Simulation summary

compound	symmetry	system	theory	remark	result	expt.
InGaSe3	R3c	-	revPBE	doubtful	density of states within about 0.2 eV of the Fermi level 0.040 states/eV per atom	-
ZrC	P-6m2	-	HSE03	-	calculated band gap 0.00 eV	-
Ti3VO8	Cmmm	-1.2% biaxial strain in the (001) plane	DFT (PBEsol)	doubtful	density of states within about 0.4 eV of the Fermi level 0.288 states/eV per atom; spin polarisation near the Fermi level 84.84 %	-
Hf2ZrSiO8	Cm	-	DFT (PBE)	-	shortest distance from Si to its first shell of neighbours 1.695 Å; longest distance from Si to its first shell of neighbours 1.842 Å	-
CuSbSe₂ (copper antimony diselenide)	Immm	-	r2SCAN+rVV10	doubtful: it includes the strain energy of another functional's geometry	formation energy 0.04 eV/atom	CuSbSe2 (Pnma): formation enthalpy -98.4 kJ/mol (at 298 K, by electromotive force measurements)
ZrSi3O8	P2/m	-	vdW-DF-cx	-	calculated smallest direct gap 1.162 eV	-
AuInAs₂	P4/mmm	-	SevenNet-l3i5 (machine-learned potential)	-	lowest optical phonon at the zone centre (negative if imaginary) -81.71 cm⁻¹	-
Ge₂STe	Pm	+0.8% biaxial strain in the (001) plane	DFT (PBE)	doubtful	calculated smallest direct gap 0.350 eV	-
ZrS₂ (zirconium disulfide)	-	two-dimensional (2D) nanosheet	DFT (r2SCAN)	-	lowest optical phonon at the zone centre (negative if imaginary) 157.0 cm⁻¹	-
CuIn	P3m1	-	MACE-MPA-0 (machine-learned potential)	-	volume 19.1 Å³/atom	-
WMoSe₄	-	two-dimensional (2D) nanosheet, on the lattice of WMoS4	DFT (PBE)	-	calculated band gap 1.35 eV	-
δ-tungsten mononitride	-	-	rSCAN	-	density of states within about 0.2 eV of the Fermi level 0.513 states/eV per atom; mean Fermi velocity 7.086 10⁵ m/s	-
CaSi₂ (calcium disilicide)	P4₁32	-	PET-OMAD-S (machine-learned potential)	-	volume 21.1 Å³/atom	CaSi2 (P-3m1): volume 22.25 Å³/atom (diffraction)
AlB2-type ScB2	P6/mmm	-	MACE-MPA-0 (machine-learned potential)	-	volume 10.0 Å³/atom	volume 10.08 Å³/atom (diffraction)
InAlAsSb	P3m1	+0.75% biaxial strain in the (10-10) plane	DFT (PBEsol)	-	volume 28.9 Å³/atom	-
NiCdInZn	P4mm	-	DFT (PBE)	-	density of states within about 0.2 eV of the Fermi level 0.336 states/eV per atom; mean Fermi velocity 7.558 10⁵ m/s	-